DFT results

At the PET-OMat-S (machine-learned potential) level, MoSi2C3 (P3m1, no. 156) shows an elastic constant C44 of 67.91 GPa, a Poisson's ratio (Hill average) of 0.301, a longitudinal speed of sound in a polycrystal of 8.453 km/s, a transverse speed of sound in a polycrystal of 4.511 km/s and an elastic Debye temperature of 669.7 K.
According to PBE, Tl2Na3Ag3Se4 (Cm) has a formation energy of -0.5 eV/atom.
According to PBE0@PBE, LiAgF4 (P21/c, no. 14) (uniaxial strain ∥ [100]: +4.5%) has a calculated band gap of 4.5 eV.
At the PET-OMat-S (machine-learned potential) level, W3Fe (R-3m, no. 166) shows an elastic constant C44 of 110.8 GPa, a Poisson's ratio (Hill average) of 0.320, a longitudinal speed of sound in a polycrystal of 5.107 km/s, a transverse speed of sound in a polycrystal of 2.627 km/s and an elastic Debye temperature of 353.7 K.
According to PBE, Cr4MoN5 (R-3m) has a net magnetic moment of 1.0 μB/atom.
According to PBE, TiNbCo6 (P4/mmm) has a net magnetic moment of 0.5 μB/atom.
At the PBEsol level, AgIn (P-6m2, no. 187) (in the AgAl lattice) shows a calculated band gap of 0.0 eV.
When Sn (I41/amd) is measured, the shear modulus is 18 GPa and the Young's modulus is 55 GPa (298 K). At the PBE+rVV10L level, Sn (Fm-3m, no. 225) shows a density of states at the Fermi level of 0.545 states/eV per atom, a mean Fermi velocity of 14.77 10⁵ m/s, a shear modulus (Hill average) of 5.76 GPa, a Young's modulus (Hill average) of 16.64 GPa, an elastic constant C11 of 50.85 GPa and an elastic constant C12 of 49.96 GPa.
At the HSE06+D4 level, MgZn7O8 (Pm) (-1.6% uniaxial strain along [010]) shows a calculated band gap of 2.6 eV.
According to HSE06@PBE, ordered Sn0.25Si0.75O2 (P2/m, no. 10) (under uniaxial strain of +1.5% in the [001] direction, other dimensions fixed) has a calculated smallest direct gap of 4.789 eV.
According to EAM (force field), CoAl3 (R-3m, no. 166) (remark: doubtful: it relaxed to a cell whose proportions differ from the given one's by over 8%) has a volume of 15 Å³/atom.
According to LDA, GeTiO3 (Amm2, no. 38) has a hole mass (harmonic mean over directions) of 0.608 m_e.
According to optB88-vdW, WSeTe (P63mc, no. 186) has a mean electron effective mass of 0.54 m_e.
At the PBEsol level, Fe2Co2Pt (R3m) shows a volume of 12 Å³/atom.
Experiment gives NbN (Fm-3m) a volume of 10.57 Å³/atom (diffraction). According to PET-MAD-S 1.6+D3(BJ) (machine-learned potential), NbN (I41md, no. 109) has a volume of 11 Å³/atom.
At the MACE-MPA-0 (machine-learned potential) level, HfGeSi2O8 (P3, no. 143) shows a volume of 19 Å³/atom.